trigonal Ba₂H₃I (P3̄m1, trigonal) by hybrid DFT (HSE06) → computed energy band gap 3.13 eV
LuIn2 (P6/mmm) by DFT (PBEsol) → smallest principal value of the phonon-limited resistivity tensor at 300 K 21.11 μΩ·cm, maximum-to-minimum directional resistivity ratio 1.29, Ziman resistivity ρe-ph at T = 77 K 5.52 μΩ·cm, phonon-limited temperature coefficient of resistivity α (300 K) 0.34 % per K, Drude relaxation time at 300 K 8.1 fs, plasma frequency (PBEsol) 4.92 eV
monoclinic AgMgF₅ (C2/c, monoclinic) by r²SCAN with independent particles and HSE06's gap, where absorption reaches 1 per μm (remark: by direct transitions alone, 0.15 eV above the indirect gap) → threshold energy hν for an absorption coefficient of 1 per micron 2.47 eV
LuTe (P-6m2) by DFT (r2SCAN) → mean atomic volume 27.6 Å3/atom; vs experimental value: LuTe (Fm-3m): volume = 26.48 Å³/atom (diffraction)
KReO4(CO2) (C2) by DFT (r2SCAN) → density 2.90 g/cm³, E_coh 5.40 eV/atom
hexagonal Sr₂Cu₂Br (P6̄m2, hexagonal) by DFT (r2SCAN) → E_f -0.79 eV/atom
CaMn2Sb2 (P-3m1) by r²SCAN+rVV10 → conduction-band effective mass 0.89 m0
YHO (P42/mmc) by DFT (r2SCAN) → total magnetic moment per atom 0.00 Bohr magnetons per atom
TcRh4 (R-3m) by DFT (r2SCAN) → smallest principal value of the phonon-limited resistivity tensor at 300 K 8.03 μΩ·cm
Ca3Y(BO3)3 (Cm) by DFT (r2SCAN) → total magnetic moment per atom 0.00 Bohr magnetons per atom
hexagonal NaRa(CO₃)F (P6̄, hexagonal) by DFT (r2SCAN) → mean atomic volume 15.0 Å3/atom
CaCdGe2O6 (R3) by DFT (r2SCAN) → conduction-band effective mass 0.31 m0
monoclinic Rb₂MoO₄ by DFT (r2SCAN) → total magnetic moment per atom 0.00 Bohr magnetons per atom
Mg3TeO6 (R-3) by hybrid DFT (HSE06) → computed energy band gap 5.22 eV
Pd2SnPo (P-6m2), wavelength: 633, thickness: 10 by PBE, from the optical spectrum → Drude plasma frequency 5.54 eV
orthorhombic SrPtIn₂ (Cmcm, orthorhombic) by DFT (r2SCAN) → E_f -0.80 eV/atom
Zr3Sn (Cmcm) by DFT (r2SCAN) → mean atomic volume 22.3 Å3/atom; vs experimental value: Zr3Sn (Pm-3n): volume = 22.31 Å³/atom (diffraction)
orthorhombic Ba₃W₆P₇ (Amm2, orthorhombic) by DFT (r2SCAN) → mean atomic volume 24.4 Å3/atom
tetragonal Sr₂In (I4/mmm, tetragonal), wavelength: 555, thickness: 10 by PBEsol, from the optical spectrum → Drude plasma frequency 3.88 eV
orthorhombic ZrIBr (Pnma, orthorhombic) by vdW-DF3-opt2 → density 5.81 g/cm³
orthorhombic Cs₃LuSc₂O₆ (Pna2₁, orthorhombic) by DFT (r2SCAN) → E_f -2.89 eV/atom
tetragonal La₂Cu₂O₂SeS (P4mm, tetragonal) by hybrid DFT (HSE06) → E_f -2.21 eV/atom
delafossite CuInO₂ (R3̄m, rhombohedral) by DFT (r2SCAN) → r2SCAN electronic dielectric constant 4.99
BaCdAsI (P-3m1), carriers: electrons by PBEsol, with HSE06's band energies → HSE06 electron DOS effective mass 0.43 m0